Ce2PdGa12 (P4/nbm): theory against experiment

### Volume
| source | value | notes |
|---|---|---|
| r²SCAN | 19.22 Å³/atom | calculated |
| experiment | 19.31 Å³/atom | diffraction |